Simulation summary

- hexagonal magnesium diboride: DFT (r2SCAN) mean atomic volume 9.5 Å3/atom [measured: volume = 9.68 Å³/atom (diffraction)]
- zinc-blende indium phosphide (F-43m, no. 216), -1% biaxial strain in the (111) plane: PW91 mean atomic volume 25.9 Å3/atom [measured: unstrained InP (F-43m): volume = 25.41 Å³/atom (diffraction)]
- layered lithium niobite, -1.5% biaxial strain in the (0001) plane: DFT (LDA) mean atomic volume 8.9 Å3/atom [measured: unstrained LiNbO2 (P63/mmc): volume = 9.66 Å³/atom (diffraction)]
- MoSiC$_{2}$ (P-4m2, no. 115): PET-OMAD-S (machine-learned potential) mean atomic volume 11.5 Å3/atom
- cadmium selenite (R-3c, no. 167): MACE-MPA-0 (machine-learned potential) mean atomic volume 15.2 Å3/atom [measured: CdSeO3 (Pnma): volume = 13.43 Å³/atom (298 K, diffraction)]
- hcp Cd (P63/mmc), at 2 GPa: MS2 mean atomic volume 20.5 Å3/atom [measured: Cd (P63/mmc) at ambient pressure: volume = 21.59 Å³/atom (diffraction)]
- B2 ruthenium aluminide (Pm-3m, no. 221), -0.75% biaxial strain in the (111) plane: PET-OMat-S (machine-learned potential) mean atomic volume 13.4 Å3/atom [measured: unstrained RuAl (Pm-3m): volume = 13.39 Å³/atom (diffraction)]
- Li$_{2}$RhIn (F-43m, no. 216): DFT-PBEsol mean atomic volume 15.1 Å3/atom